How well do first-principles methods describe HfRhGe2 (Pbam)?

Volume: calculated: r2SCAN 16.2 Å³/atom | expt.: 16.35 Å³/atom (diffraction)